C3H4CdIN3S (P21/c): theory against experiment

### Volume
| source | value | notes |
|---|---|---|
| r2SCAN+rVV10 | 15.15 Å³/atom | calculated |
| measured | 15.80 Å³/atom | 296 K, diffraction |